Simulation summary

Ti5Sb(001) surface (C2/m, #12) by DFT (r2SCAN) => surface energy 1.49 J m⁻²
LiCrGeO4 (Imma, #74) by hybrid DFT (HSE06) => atomic volume 9.8 Å³/atom
AlN (F-43m) by hybrid DFT (HSE06) => calculated minimum direct band gap 5.59 eV; vs experiment: AlN (F-43m): smallest direct gap 5.93 eV (film, spectroscopic ellipsometry)
9R-BaMnO3 by DFT (HSE06) => HSE06 starting-point band gap for G0W0 3.58 eV
RaMg2Sb2 (P-3m1, #164) by r²SCAN+rVV10 => enthalpy of formation -0.90 eV/atom
MgMo2O4 (Fd-3m, #227) by r²SCAN+DMFT at 600 K => fraction of states at the poorer edge of the gap from a single magnetic species in dynamical mean-field theory 0.00 %
hausmannite (Mn3O4) by hybrid DFT (HSE06) => largest atomic magnetic moment 4.05 Bohr magnetons, saturation magnetisation μ_0M_s 0.00 T, energy of the lowest non-ferromagnetic order relative to the ferromagnetic state -63 meV per magnetic atom; vs experiment: ordered moment 3.05 μB (hausmannite, for Mn, 29 K, octahedral B site), saturation magnetisation 0.274 T (body-centred tetragonal, 0 K)
LiCN (Pnma, #62) by AFQMC on cohesion (with the RPA's size correction) => cohesive energy from auxiliary-field quantum Monte Carlo 5.08 eV/atom, relative correlation contribution to the cohesive energy 33 %
LaCoGe2 (Cmcm, #63) by DFT (r2SCAN) => magnetic moment 0.00 μB/atom
Zr2S3(131) surface (C2/m, #12) by DFT-PBEsol => surface energy 0.65 J m⁻²
La2InGe2 (P4/mbm) by DFT (r2SCAN) => atomic volume 26.6 Å³/atom
SbSe2 (C2/m) by a photovoltaic cell's simulation (drift-diffusion, with HSE06's gap and AMSET on r²SCAN's bands) => monochromatic cell efficiency η at 405 nm 18.5 %, fill factor (FF) under a 405 nm laser 78 %, short-circuit current density J_sc normalized to laser irradiance at 405 nm 327 mA/W, PV cell open circuit voltage under laser light (λ = 405 nm) 0.73 V